Simulation summary

GdAlO3 (gadolinium aluminate) (P3m1, trigonal) / r2SCAN+rVV10 / average volume per atom: 12.3 Å³/atom; vs measured: GdAlO3 (Pnma): volume 10.38 Å³/atom (295 K, diffraction)
Ir2NbTa (P4/mmm, tetragonal), under biaxial strain of +1.6% in the (001) plane / DFT (PBEsol) / perpendicular strain ε⊥ along the (001) normal: -1.303 %